Within DFT-LDA, the (11-20) face of trigonal ordered Mg$_{0.5}$Cd$_{0.25}$Zn$_{0.25}$O [P3m1] (film thickness 6.7 Å) is found to have a calculated band gap of 1.51 eV. orthorhombic titanium monotelluride [Pnma] was studied in LDA (VWN), where its density of states within about 0.4 eV of the Fermi level equals 0.801 states/eV per atom. Within optB86b-vdW, a neutral Li-on-Hg antisite in tetragonal Li$_2$HgBr$_4$ [I-42m] (relative to the pure elements, supercell of 35 atoms) (remark: doubtful: it includes the strain energy of another functional's geometry) is found to have a formation energy of -0.88 eV. Within HSE06 hybrid DFT, a Mn-for-Cu substitution in tetragonal CsCu$_4$S$_3$ [P4/mmm] (1 out of 16) is found to have a density of states within about 0.4 eV of the Fermi level of 0.304 states/eV per atom, a spin polarisation near the Fermi level of 31.60 %, a net spin moment of the cell of 2.64 μB and a largest spin moment on one atom of 4.286 μB. A K-for-Cs substitution in tetragonal Cs$_2$WClBr$_5$ [I4mm] (1 out of 8) was studied in HISS (remark: doubtful: it relaxed to a cell whose proportions differ from the given one's by over 8%), where its density of states within about 0.4 eV of the Fermi level equals 0.007 states/eV per atom. A Si-for-Ga substitution in rhombohedral TiCoPtGa [R3m] (1 out of 8) was studied in MACE-MPA-0 (machine-learned potential), where its substitution energy equals 0.10 eV. monoclinic NaAgV$_2$O$_4$F$_4$ [P2/c] was studied in DD-RSH-CAM, where its calculated widest gap near the Fermi level equals 4.739 eV and its calculated gap between filled and empty levels equals 4.739 eV. A Cd-for-Cu substitution in tetragonal CuHg$_2$BSe$_4$ [I-4] (1 out of 5) was studied in BEEF-vdW, where its substitution energy equals -0.26 eV. Within DFT (PBEsol), rhombohedral CsCeS$_2$ [R-3m] is found to have a lattice constant a of 4.180 Å and a lattice constant c of 23.81 Å. When CsCeS2 (R-3m) is measured, a = 4.262, c = 24.025 Å. The (010) face of monoclinic MgBeCd$_2$Te$_4$ [Cm] (film thickness 8.8 Å) was studied in DFT (PBEsol), where its surface energy equals 0.27 J/m2. Within WC, cubic gold [Im-3m] is found to have a density of states within about 0.4 eV of the Fermi level of 0.287 states/eV per atom. Within r²SCAN+SOC, Ti6PtGe2 [P-62m] is found to have a density of states within about 0.4 eV of the Fermi level of 0.917 states/eV per atom.